Computed values

crystal & symmetry & system & theory & remark & calculated band gap E$_g$ [eV] & expt. \\
\hline
Ba2HfPbO6 & P4/mmm & - & r2SCAN+rVV10 & - & 1.57 & - \\
alpha-MnAs & P63/mmc & - & AM05 & - & 0.00 & band gap 0 eV (a metal, no gap) \\
MnGaSe2Cl & P2/m & - & PBE & not the ground state & 0.00 & - \\
CdI2 & P42/nmc & - & HSE06 & - & 3.17 & CdI2 (phase not stated): band gap 3.48 eV \\
CaAl$_2$Si$_2$ & P-3m1 & on the lattice of SrAl2Si2 & SCAN & - & 0.00 & unstrained CaAl2Si2 (CaAl2Si2 type, P-3m1): band gap 0 eV (a metal, no gap) \\
TiS$_2$ & P6$_3$mc & - & PBE & - & 0.00 & TiS2 (P-3m1): band gap 0.3 eV (give or take 0.1, an indirect gap, at an unstated temperature, by angle-resolved photoemission, on a nearly stoichiometric sample) \\
cubic SrTiO$_3$ & Pm-3m & +1.5% biaxial strain in the (001) plane, other dimensions held & HSE06 & - & 3.23 & unstrained SrTiO3 (cubic perovskite, Pm-3m): band gap 3.2 eV \\
GaInN$_2$ & P3m1 & - & HSE06 & - & 1.26 & In0.5Ga0.5N (alloy, wurtzite, P63mc): band gap 1.75 eV (film, 295 K, optical absorption) \\
Y4S3Te3 & R3m & on the lattice of Bi4S3Te3 & LDA & - & 0.51 & - \\
Ge$_3$Ga$_2$Te$_6$ & R3m & +2% biaxial strain in the (0001) plane & LDA & - & 0.00 & - \\
NbW$_2$MoS$_8$ & Pmm2 & -2% biaxial strain in the (010) plane & GFN1-xTB (tight binding) & - & 0.00 & - \\
Ge$_8$SSe$_7$ & Pm & - & rev-vdW-DF2 & - & 0.68 & - \\